compound & symmetry & case & functional & remark & result & experiment \\
\hline
F12 Mg1 Sb2 & P-1 & - & HSE06+D3(BJ) & doubtful & harmonic mean of the directional hole effective masses 8.629 m_e & - \\
F4 V1 & P21/c & - & r2SCAN+rVV10 & - & atomic volume 12.0 Å³ per atom & volume = 12.83 Å³/atom (diffraction) \\
Cd2 Mg1 O5 Zn2 & R3m & under biaxial strain of +1% in the (10-10) plane & HSE06 & without LO-TO splitting & highest Γ-point phonon frequency 626 1/cm & - \\
Ag8 F6 S1 & R-3 & under biaxial strain of +0.5% in the (10-10) plane & r²SCAN & without LO-TO splitting & highest Γ-point phonon frequency 354 1/cm & - \\
Ge1 Mg1 N2 & R-3m & - & PBEsol & - & C13 53.99 GPa; C33 432.4 GPa; C44 130.7 GPa; Poisson's ratio (Hill) 0.193; longitudinal sound speed in the polycrystalline material 8.556 km s⁻¹; polycrystalline transverse sound velocity 5.275 km s⁻¹ & - \\
Pt1 Se6 Sn1 Ti1 & P3m1 & under biaxial strain of +2.4% in the (0001) plane & SCAN+rVV10 & - & density of electronic states g(E) within roughly 0.2 eV on either side of the Fermi level 0.197 states/eV per atom; strain energy Es 11.94 meV atom⁻¹; average in-plane normal stress (+ tensile, − compressive) 3.237 GPa & - \\
Al1 Au1 La1 & Imm2 & - & r²SCAN & - & density of electronic states g(E) within roughly 0.4 eV on either side of the Fermi level 0.555 states/eV per atom; free-carrier plasma energy averaged over all directions 2.976 eV; direction-averaged ρλ 24.52 10⁻¹⁶ Ω m² & - \\
Co1 Mg1 Zr1 & Cmcm & at a pressure of 9 GPa & r²SCAN & - & atomic volume 16.7 Å³ per atom & - \\
LaOsH6 & R-3m & - & PBEsol & - & C13 37.49 GPa; C33 70.24 GPa; C44 9.17 GPa; Poisson's ratio (Hill) 0.387; longitudinal sound speed in the polycrystalline material 3.244 km s⁻¹; polycrystalline transverse sound velocity 1.393 km s⁻¹ & - \\
Al1 Nb3 Sn1 W3 & R3 & - & MS-PBEl & - & formation energy from the elements -0.08 eV/atom & - \\
Hf1 In1 Ti1 Zn1 & P4mm & under biaxial strain of +1.2% in the (001) plane & LDA & - & density of electronic states g(E) within roughly 0.2 eV on either side of the Fermi level 0.961 states/eV per atom; Fermi-surface average of vF 2.470 10⁵ m/s; strain energy Es 2.531 meV atom⁻¹; average in-plane normal stress (+ tensile, − compressive) 1.635 GPa & - \\
O2 Si1 & C2221 & - & PBEsol & without LO-TO splitting & highest Γ-point phonon frequency 1234 1/cm & O2 Si1 (rutile (stishovite), P42/mnm): highest zone-centre phonon = 967 cm⁻¹ (Raman scattering) \\
Mo3 Ta1 Ti1 & I4mm & - & LAK & - & atomic volume 16.8 Å³ per atom & - \\
Ca2 Mg1 Se3 & Immm & - & PBEsol & - & atomic volume 23.6 Å³ per atom & - \\
Mg2 N2 Sr1 & P-3m1 & +0.75% strain applied along the [1-100] axis & MN12-SX & - & calculated lowest direct bandgap 3.069 eV & - \\
Al6 B1 Ga1 N8 & P-4m2 & - & TM & - & calculated lowest direct bandgap 3.194 eV & - \\
Li1 Si1 Sr2 & Amm2 & - & PBEsol & - & density of electronic states g(E) within roughly 0.2 eV on either side of the Fermi level 0.754 states/eV per atom; Fermi-surface average of vF 2.560 10⁵ m/s; Voigt–Reuss–Hill shear modulus 13.77 GPa; E_VRH 35.11 GPa; free-carrier plasma energy averaged over all directions 2.397 eV; direction-averaged ρλ 25.36 10⁻¹⁶ Ω m² & - \\
anti-Ruddlesden–Popper Ca4Bi2O & - & shear strain of +4.5% between the [001] and [110] directions & HSE06 & - & calculated VBM–CBM gap 1.35 eV & - \\
Al1 Cu1 O6 Si2 & R32 & - & optB86b-vdW & doubtful & harmonic mean of the directional hole effective masses 2.955 m_e & - \\
InMnGaF6 & P312 & - & GW (G0W0 from r2SCAN) & - & calculated VBM–CBM gap 6.11 eV & - \\
Cd1 In1 Li1 Se3 & Cm & - & PBEsol & without LO-TO splitting & highest Γ-point phonon frequency 382 1/cm & - \\
Mg3CdZn4S8 & P3m1 & - & PBEsol+D3 & - & calculated lowest direct bandgap 1.829 eV & - \\
Ge5 S2 Se1 Te2 & C2/m & - & HSE06 & - & calculated lowest direct bandgap 0.470 eV; harmonic mean of the directional hole effective masses 0.046 m_e & - \\
BTaO4 & F-43m & - & MS0 & - & atomic volume 18.2 Å³ per atom & BTaO4 (I41/amd): volume = 8.82 Å³/atom (diffraction) \\
Ag2 Cd1 S4 Si1 & Pmn21 & - & PET-OMat-S (machine-learned potential) & - & atomic volume 22.8 Å³ per atom & - \\
At2 Cl2 Cs2 Pb1 & I4/mmm & uniaxially strained by +2% along [110], zero transverse strain & r²SCAN & - & lowest optical-branch frequency at the BZ center (negative for an imaginary mode) 21.01 1/cm; average high-frequency dielectric constant 3.609; orientationally averaged refractive index in the long-wavelength limit 1.900 & - \\
C3 Si2 Ti1 & P3m1 & - & WC & - & calculated lowest direct bandgap 1.211 eV & - \\
Hg2 Mg2 S3 Se1 & Pmm2 & at the lattice parameters of Cd2Mg2S3Se & r2SCAN+SOC & - & calculated lowest direct bandgap 1.256 eV & - \\
Ca2MgCdO4 & Cmmm & - & PBEsol & doubtful & harmonic mean of the directional hole effective masses 0.907 m_e & - \\
NbSe & P63/mmc & - & PBEsol+DMFT & - & calculated VBM–CBM gap 0.00 eV & - \\
Al2 As1 In2 Sb3 & R3m & - & GAM & - & atomic volume 32.8 Å³ per atom & - \\
As1 Mg2 P1 Sr1 & P3m1 & - & PET-OMat-S (machine-learned potential) & - & B0 50 GPa & - \\